{"formula": "CdSnSSe", "sg": "No. 123", "xc": "MACE-MPA-0 (machine-learned potential)", "formation energy [eV per atom]": -0.4}
{"formula": "HfTa2C3", "sg": "No. 65", "xc": "PET-MAD-S 1.6 (machine-learned potential)", "formation energy [eV per atom]": -0.9}
{"formula": "Sn2GeSe3", "sg": "No. 164", "case": "(0001) in-plane biaxial strain of -0.75%", "xc": "GGA-PBE", "lattice constant a [Å]": 4.159, "lattice constant c [Å]": 10.36, "density [g/cm³]": 5.852, "mean distance to the nearest neighbour [Å]": 2.936, "shortest distance from Ge to its first shell of neighbours [Å]": 2.867, "longest distance from Ge to its first shell of neighbours [Å]": 2.867}
{"formula": "ZrSiO4", "sg": "No. 216", "case": "at the lattice parameters of GeSiO4", "xc": "GGA-PBEsol", "elastic constant C11 [GPa]": 203.2, "elastic constant C12 [GPa]": 245.0, "elastic constant C44 [GPa]": -60.16}
{"formula": "CSi2", "sg": "No. 156", "xc": "MACE-MPA-0 (machine-learned potential)", "formation energy [eV per atom]": 0.5}
{"formula": "Li2CoCrO4", "sg": "No. 74", "xc": "PBE+U", "net magnetic moment [μB per atom]": 0.0}
{"formula": "Na2TaNbO6", "sg": "No. 123", "xc": "GGA-PBEsol", "shear modulus (Hill average) [GPa]": 112.5, "Young's modulus (Hill average) [GPa]": 284.4, "elastic constant C11 [GPa]": 455.8, "elastic constant C12 [GPa]": 73.50, "elastic constant C13 [GPa]": 73.47}
{"formula": "PdRu", "sg": "No. 123", "xc": "GGA-PBEsol", "elastic constant C13 [GPa]": 211.7, "elastic constant C33 [GPa]": 373.5, "elastic constant C44 [GPa]": 169.2, "Poisson's ratio (Hill average)": 0.297, "longitudinal speed of sound in a polycrystal [km/s]": 5.974, "transverse speed of sound in a polycrystal [km/s]": 3.209}
{"formula": "Ga3AsSb2", "sg": "No. 156", "xc": "r²SCAN", "volume [Å³ per atom]": 27}
{"formula": "Ba3ZrSn2O9", "sg": "No. 47", "case": "at the lattice parameters of Ba3ZrTi2O9", "xc": "GGA-PBE", "mean electron effective mass [electron masses]": 0.27}
{"formula": "Ga3AlO6", "sg": "No. 146", "case": "-2.4% [1-100] uniaxial strain", "xc": "GGA-PBEsol", "lattice constant a [Å]": 4.870, "lattice constant c [Å]": 13.42, "density [g/cm³]": 5.906, "mean distance to the nearest neighbour [Å]": 1.893, "shortest distance from Ga to its first shell of neighbours [Å]": 1.903, "longest distance from Ga to its first shell of neighbours [Å]": 2.117}
{"formula": "Hf3P2S3", "sg": "No. 189", "xc": "PET-OMat-S (machine-learned potential)", "elastic constant C11 [GPa]": 231.6, "elastic constant C12 [GPa]": 111.4, "elastic constant C13 [GPa]": 31.00, "elastic constant C33 [GPa]": 152.2, "elastic constant C44 [GPa]": -32.85}
{"formula": "FeRu", "sg": "No. 123", "case": "-0.5% [100] uniaxial strain", "xc": "GGA-PBE", "remark": "doubtful", "volume [Å³ per atom]": 12}
{"formula": "AgAlO2", "sg": "P4/mmm", "case": "on the lattice of AgGaO2", "xc": "PBE+D3(BJ)", "mean Fermi velocity [10⁵ m/s]": 2.035}
{"formula": "2H-WSe2", "case": "(0001) in-plane biaxial strain of -1%", "xc": "GW (G0W0 from PBE)", "calculated band gap [eV]": 1.2, "lab value": "unstrained WSe2 (2H, P63/mmc): band gap = 1.2 eV (bulk, indirect)"}
{"formula": "GaAlP2", "sg": "No. 160", "xc": "GFN1-xTB (tight binding)", "lowest optical phonon at the zone centre (negative if imaginary) [cm⁻¹]": 82.42}
{"formula": "Mg5ZnO6", "sg": "No. 12", "case": "(001) in-plane biaxial strain of +1%", "xc": "GGA-PBE", "longest distance from O to its first shell of neighbours [Å]": 2.187, "strain normal to the (001) plane [%]": -0.612}
{"formula": "Co2NiSi6", "sg": "No. 139", "case": "-1% [100] uniaxial strain", "xc": "r²SCAN", "volume [Å³ per atom]": 13}
{"formula": "Pb5STe4", "sg": "No. 139", "xc": "MACE-MPA-0 (machine-learned potential)", "volume [Å³ per atom]": 34}
{"formula": "GaAlAsSb", "sg": "No. 25", "case": "-2.25% strain along [100], no Poisson relaxation", "xc": "GGA-PBEsol", "mean distance to the nearest neighbour [Å]": 2.503, "shortest distance from Sb to its first shell of neighbours [Å]": 2.589, "longest distance from Sb to its first shell of neighbours [Å]": 2.619}
{"formula": "chalcopyrite CuInS2", "sg": "I-42d", "case": "-0.75% uniaxial strain along [110]", "xc": "CHGNet 0.3.0 (machine-learned potential)", "energy relative to the unstrained cell [meV/atom]": 0.085, "uniaxial stress, positive in tension [GPa]": -0.145}
{"formula": "β-quartz GeO2", "sg": "No. 180", "xc": "GGA-PBEsol", "volume [Å³ per atom]": 16, "lab value": "GeO2 (P42/mnm): volume = 9.26 Å³/atom (diffraction)"}
{"formula": "Ta2Si4C5", "sg": "No. 166", "case": "under 3 GPa pressure", "xc": "rVV10", "lattice constant a [Å]": 3.084, "lattice constant c [Å]": 45.49, "density [g/cm³]": 7.103, "mean distance to the nearest neighbour [Å]": 1.962, "shortest distance from Si to its first shell of neighbours [Å]": 1.856, "longest distance from Si to its first shell of neighbours [Å]": 1.934}
{"formula": "MgZnO2", "sg": "R-3m", "xc": "PET-OMAD-S (machine-learned potential)", "lowest optical phonon at the zone centre (negative if imaginary) [cm⁻¹]": 174.3}